Computed values

ZrSiC2 (space group P3m1) | DFT-r2SCAN | lowest ω_opt(Γ) (< 0 if imaginary) 32.35 1/cm
GaAlP2 (space group Cm), +2% biaxial strain in the (010) plane | DFT-PBE | average volume per atom 21 Å³/atom
Ag1 Al1 Cu1 (space group R3m) | DFT-PBEsol | D(E) averaged from about 0.2 eV below to about 0.2 eV above EF 0.296 states/eV per atom | Fermi velocity averaged over the Fermi surface 9.012 10⁵ m/s
CoAg (space group R-3m) | MACE-MPA-0 (machine-learned potential) | average volume per atom 15 Å³/atom
Ag5 Cu1 Sn2 (space group Pm), uniaxial strain ε = -1% along [100] | DFT-PBE | D(E) averaged from about 0.2 eV below to about 0.2 eV above EF 0.249 states/eV per atom
In1 N1 | DFT-HSE06 | calculated band gap Eg 0.7 eV [measured: band gap 0.7 eV (photoluminescence)]
O4 Sb1 Y1 (space group I41/amd) | MACE-MPA-0 (machine-learned potential) | formation energy per atom -2.4 eV atom⁻¹
C2 Mo1 Si1 (space group P63mc) | DFT (LDA) | bulk modulus B 232 GPa
Ir1 O5 W1 (space group Amm2), +2% axial strain along [010] at fixed cross-section | DFT-r2SCAN | mean NN distance 1.896 Å | shortest O–neighbor distance in the first coordination shell 1.784 Å | d_max from O to its first coordination shell 2.074 Å
Cl1 F1 Rb2 (space group P4/mmm) | DFT-PBEsol | density 3.141 g/cc | mean NN distance 3.099 Å | lattice parameter a 4.383 Å | c 6.202 Å | avg. NN distance at the Rb site (6 neighbors) 3.100 Å
Pd6Li6Zn2SnGe (space group Fmm2) | DFT (LDA) | density 7.579 g/cc | mean NN distance 2.562 Å | lattice parameter a 8.480 Å | lattice parameter b 11.07 Å | c 9.359 Å | avg. NN distance at the Pd site (12 neighbors) 2.685 Å
WTeS6 (space group R-3) | DFT-PBEsol | calculated band gap Eg 0.0 eV